CsH2P in Amm2 was studied in DFT-PBEsol, where its highest phonon frequency at q = 0 for the cell used in the calculation equals 2211 cm⁻¹. Within rMS-RPBEl, Ti2Au in #139 is found to have a mean density of states in a window of roughly ±0.2 eV centred on EF of 0.428 states/eV per atom and an average electron speed at the Fermi level of 4.148 10⁵ m/s. Within DFT-r2SCAN, NbGa3 in I4/mmm is found to have an a-axis lattice constant of 3.791 Å, a cell length c of 8.721 Å, a crystal density of 8.004 g/cm^3, a mean NN distance of 2.681 Å, a shortest Ga nearest-neighbour distance of 2.681 Å and a largest Ga–ligand distance in the first coordination shell of 2.889 Å. In the lab, it shows a = 3.803 Å. Within PET-MAD-S 1.6 (machine-learned potential), Ca2AuN in R-3m is found to have a cell volume per atom of 20 Å3/atom. Measurements on Ca2AuN (Cmcm) find a volume of 19.89 Å³/atom (diffraction). HfAuGa in #216 (under biaxial strain of +1% in the (001) plane) was studied in PBEsol0, where its calculated smallest valence-to-conduction band gap at the same k-point equals 1.859 eV. Within HSE06+D3(BJ), MoSSe in #8 ((100) biaxial strain, ε∥ = +2.25%, ε⊥ = 0) (remark: without LO-TO splitting) is found to have an ω_max(Γ) of 455 cm⁻¹. In the lab, MoSSe (Janus 2H-type monolayer, P3m1) shows a highest zone-centre phonon of 444 cm⁻¹ (monolayer, 10 K, Raman). ordered ZnS0.6Te0.4 in #44 was studied in Stillinger-Weber (force field), where its lowest optical phonon frequency at Γ (imaginary shown as negative) equals 69.85 cm⁻¹. BClBrI in P21/m was studied in HSE06+D3, where its calculated electronic band gap equals 4.5 eV. Ti2NiB2 in #65 was studied in DFT-PBEsol, where its Debye temperature derived from elastic moduli equals 779.4 K. Mn2NiMoO6 in R3 was studied in MACE-MPA-0 (machine-learned potential), where its cell volume per atom equals 11 Å3/atom. Within DFT-PBEsol, La3ZnN in #123 is found to have a K0 of 61 GPa. AlB2-type CrB2 (under biaxial strain of +1.5% in the (11-20) plane) was studied in DFT-r2SCAN, where its lattice strain Δd/d0 of the (11-20) planes equals -0.528 %. TiNb2Mo3 in Cmmm was studied in mBEEF, where its calculated electronic band gap equals 0.0 eV. LaRhBiO6 in #149 was studied in OFR2, where its total magnetic moment per atom equals 0.1 μB per atom. Within DFT-PBEsol, AgIn2Au in I4mm is found to have an isotropic aggregate VS of 1.175 km/s and a Debye temperature derived from elastic moduli of 143.2 K. Within DFT-PBEsol, Ag2B2TeSe3 in #5 is found to have a directional harmonic mean hole mass ⟨1/mh*⟩⁻¹ of 0.256 m₀ and a highest phonon frequency at q = 0 for the cell used in the calculation of 577.6 cm⁻¹.